[r²SCAN+rVV10] beta-V2O5 [P21/m]: volume = 11.1 Å³ per atom [expt.: V2O5 (Pmmn): volume 12.80 Å³/atom (292 K, diffraction)]
[the RPA on the volume (on r²SCAN's orbitals)] tetragonal BaK2O7Sb2 [I4/mmm]: volume by the RPA = 14.54 Å³ per atom
[r2SCAN] hexagonal C2GaV3 [P63/mmc]: energy of formation = -0.60 eV per atom
[r²SCAN+U] hexagonal Cs3F9Fe2 [P63/mmc]: shear modulus = 12 GPa, Young's modulus = 31 GPa
[r2SCAN] CaCo2Ga3 [Cmcm], (110) surface: work function = 3.59 eV
[rev-vdW-DF2] Pt2S3 [Pmmn]: density = 7.71 g/cm³, energy above competing phases = 228 meV/atom, states at Fermi level = 0.44 per eV per atom
[r²SCAN+rVV10] tetragonal Be2N2Sr [I4/mcm]: energy of formation = -1.27 eV per atom
[HSE06] tetragonal La2O7Sc2Sr [P42/mnm]: energy of formation = -3.52 eV per atom
[HSE06] rhombohedral InS2Tl [R-3m]: calculated least direct gap = 1.87 eV [expt.: InS2Tl (layered, C2/c): smallest direct gap 2.58 eV (10 K, absorption and reflection spectroscopy)]
[r²SCAN+rVV10] tetragonal Cd4S2SeTe [I-4]: shear modulus = 15 GPa, Young's modulus = 41 GPa
[a photovoltaic cell's simulation (drift-diffusion, with HSE06's gap and AMSET on r²SCAN's bands)] tetragonal HgMgP4Sn2 [I-4]: cell efficiency under the laser at 520 nm = 33.6 %, fill factor under the laser at 520 nm = 83 %, short-circuit current per watt under the laser at 520 nm = 415 mA/W, open-circuit voltage under the laser at 520 nm = 0.98 V
[r2SCAN] rhombohedral Ge3Rh2 [R-3c]: volume = 17.7 Å³ per atom